Sr3LaTaAl3O12 (space group Amm2) | GGA-PBEsol | length of lattice vector a: 3.879 Å | length of lattice vector b: 10.83 Å | unit-cell parameter c: 10.87 Å | ρ: 6.224 g cm⁻³ | average nearest-neighbor distance: 2.043 Å | minimum first-shell distance around O: 1.881 Å
As2AlB3N6 (space group P3m1), P = 6 GPa | PBE+D3(BJ) | length of lattice vector a: 2.644 Å | unit-cell parameter c: 19.38 Å | ρ: 4.153 g cm⁻³ | average nearest-neighbor distance: 1.711 Å | minimum first-shell distance around As: 1.854 Å | maximum first-shell bond length around arsenic: 2.015 Å
rhombohedral BiFeO3 (space group R3c), +1% uniaxial strain along [0001] | GGA-PBEsol | length of lattice vector a: 5.536 Å | unit-cell parameter c: 13.77 Å | ρ: 8.529 g cm⁻³ | average nearest-neighbor distance: 2.011 Å | minimum first-shell distance around O: 1.937 Å | maximum first-shell bond length around oxygen: 2.443 Å; vs experiment: unstrained BiFeO3 (R3c): a = 5.572, c = 13.835 Å (10 K, diffraction); unstrained BiFeO3 (perovskite, R3c): density = 8.331 g/cm³ (from unit-cell volume)
Ni6GaAl (space group P4/mmm), -2% biaxial strain in the (001) plane | GGA-PBEsol | length of lattice vector a: 3.453 Å | unit-cell parameter c: 7.229 Å | ρ: 8.649 g cm⁻³ | average nearest-neighbor distance: 2.441 Å | minimum first-shell distance around Al: 2.441 Å | maximum first-shell bond length around aluminum: 2.494 Å
In2GaAs3 (space group Imm2) | r²SCAN | length of lattice vector a: 4.207 Å | length of lattice vector b: 12.64 Å | unit-cell parameter c: 5.977 Å | ρ: 5.478 g cm⁻³ | average nearest-neighbor distance: 2.520 Å
GaBNP (space group P3m1), at 6 GPa | r2SCAN+rVV10 | length of lattice vector a: 2.548 Å | unit-cell parameter c: 8.540 Å | ρ: 4.339 g cm⁻³ | average nearest-neighbor distance: 2.010 Å | minimum first-shell distance around Ga: 2.548 Å | maximum first-shell bond length around gallium: 2.725 Å
Ga5AlSb6 (space group P3m1), P = 3 GPa | r²SCAN | length of lattice vector a: 4.276 Å | unit-cell parameter c: 20.89 Å | ρ: 5.553 g cm⁻³ | average nearest-neighbor distance: 2.612 Å | minimum first-shell distance around Sb: 2.609 Å | maximum first-shell bond length around antimony: 2.632 Å
NbRu3Al2 (space group Cmmm) | GGA-PBEsol | length of lattice vector a: 4.286 Å | length of lattice vector b: 12.73 Å | unit-cell parameter c: 3.072 Å | ρ: 8.916 g cm⁻³ | average nearest-neighbor distance: 2.609 Å | minimum first-shell distance around Nb: 2.637 Å
Cd5SeTe4 (space group I4/mmm), -2% uniaxial strain along [110] | GGA-PBEsol | length of lattice vector a: 4.157 Å | unit-cell parameter c: 29.99 Å | ρ: 7.381 g cm⁻³ | average nearest-neighbor distance: 2.877 Å | minimum first-shell distance around Cd: 2.806 Å | maximum first-shell bond length around cadmium: 3.124 Å
LaInSb (space group I41md), P = 1.5 GPa | GGA-PBE | length of lattice vector a: 4.310 Å | unit-cell parameter c: 19.78 Å | ρ: 6.788 g cm⁻³ | average nearest-neighbor distance: 3.032 Å | minimum first-shell distance around In: 2.894 Å | maximum first-shell bond length around indium: 3.013 Å
TiWCN (space group P3m1), -2% [0001] uniaxial strain | GGA-PBEsol | length of lattice vector a: 2.897 Å | unit-cell parameter c: 5.449 Å | ρ: 10.81 g cm⁻³ | average nearest-neighbor distance: 2.147 Å | minimum first-shell distance around C: 2.134 Å | maximum first-shell bond length around carbon: 2.173 Å
PdTa2P3F3 (space group Cm) | PBE+D3(BJ) | length of lattice vector a: 12.36 Å | length of lattice vector b: 2.745 Å | unit-cell parameter c: 9.328 Å | ρ: 7.147 g cm⁻³ | average nearest-neighbor distance: 2.210 Å | lattice parameter β (conventional cell): 114.8 deg
Cs2SnPbCl6 (space group P4/mmm), -1% biaxial strain in the (001) plane | GGA-PBEsol | length of lattice vector a: 5.512 Å | unit-cell parameter c: 11.16 Å | ρ: 3.939 g cm⁻³ | average nearest-neighbor distance: 2.982 Å | minimum first-shell distance around Cs: 3.893 Å | maximum first-shell bond length around cesium: 3.951 Å
SiC (space group P-6m2) | r2SCAN+rVV10 | length of lattice vector a: 3.079 Å | unit-cell parameter c: 6.828 Å | ρ: 2.376 g cm⁻³ | average nearest-neighbor distance: 1.778 Å | minimum first-shell distance around C: 1.778 Å | maximum first-shell bond length around carbon: 1.778 Å; vs experiment: SiC (alpha, P63mc): density = 3.15 g/cm³ (single crystal)
ScZnTlC2 (space group P-4m2), P = 20 GPa | GGA-PBE | length of lattice vector a: 3.683 Å | unit-cell parameter c: 5.209 Å | ρ: 7.958 g cm⁻³ | average nearest-neighbor distance: 2.193 Å | minimum first-shell distance around Sc: 2.147 Å | maximum first-shell bond length around scandium: 2.147 Å
YScIn2N4 (space group R-3m), -1.5% uniaxial strain along [11-20] | r²SCAN | length of lattice vector a: 3.339 Å | unit-cell parameter c: 31.88 Å | ρ: 6.860 g cm⁻³ | average nearest-neighbor distance: 2.309 Å | minimum first-shell distance around In: 2.327 Å | maximum first-shell bond length around indium: 2.377 Å
CoFe3 (space group P4/mmm), +0.75% (001) biaxial strain | GGA-PBEsol | length of lattice vector a: 2.817 Å | unit-cell parameter c: 5.575 Å | ρ: 8.497 g cm⁻³ | average nearest-neighbor distance: 2.430 Å | minimum first-shell distance around Co: 2.428 Å | maximum first-shell bond length around cobalt: 2.428 Å
ordered Mg0.6Zn0.4O (space group I4/mmm), P = 5 GPa | GGA-PBE | length of lattice vector a: 2.999 Å | unit-cell parameter c: 21.22 Å | ρ: 4.936 g cm⁻³ | average nearest-neighbor distance: 2.104 Å | minimum first-shell distance around Zn: 2.121 Å | maximum first-shell bond length around zinc: 2.154 Å
Ba2HfZrP4 (space group P4mm), +2% (001) biaxial strain | GGA-PBEsol | length of lattice vector a: 4.959 Å | unit-cell parameter c: 9.223 Å | ρ: 4.893 g cm⁻³ | average nearest-neighbor distance: 2.624 Å | minimum first-shell distance around Zr: 2.398 Å | maximum first-shell bond length around zirconium: 2.597 Å
Sr3CaMn2O8 (space group P4mm) | PBE+U | length of lattice vector a: 3.815 Å | unit-cell parameter c: 12.45 Å
CrSn9O20 (space group C2/m) | PBE+U | length of lattice vector a: 14.58 Å | length of lattice vector b: 6.778 Å | unit-cell parameter c: 7.503 Å | lattice parameter β (conventional cell): 92.50 deg
ordered Ge0.5Si0.5O2 (space group P21) | GGA-PBEsol | length of lattice vector a: 4.999 Å | length of lattice vector b: 5.037 Å | unit-cell parameter c: 7.036 Å | ρ: 3.087 g cm⁻³ | average nearest-neighbor distance: 1.665 Å | lattice parameter β (conventional cell): 90.21 deg
C14 HfFe2, +1.5% [0001] uniaxial strain | GGA-PBE | length of lattice vector a: 4.920 Å | unit-cell parameter c: 8.141 Å | ρ: 11.29 g cm⁻³ | average nearest-neighbor distance: 2.596 Å | minimum first-shell distance around Fe: 2.437 Å | maximum first-shell bond length around iron: 2.489 Å; vs experiment: unstrained HfFe2 (MgZn2 type (C14), P63/mmc): a = 4.978, c = 8.137 Å
Zr2Al3C4 (space group P63/mmc) | r²SCAN | length of lattice vector a: 3.348 Å | unit-cell parameter c: 22.21 Å | ρ: 4.796 g cm⁻³ | average nearest-neighbor distance: 2.108 Å | minimum first-shell distance around Al: 1.933 Å | maximum first-shell bond length around aluminum: 2.050 Å; vs experiment: Zr2Al3C4 (P63/mmc): a = 3.34 Å (film, in-plane X-ray diffraction); Zr2Al3C4 (P63mc): density = 4.73 g/cm³ (ceramic)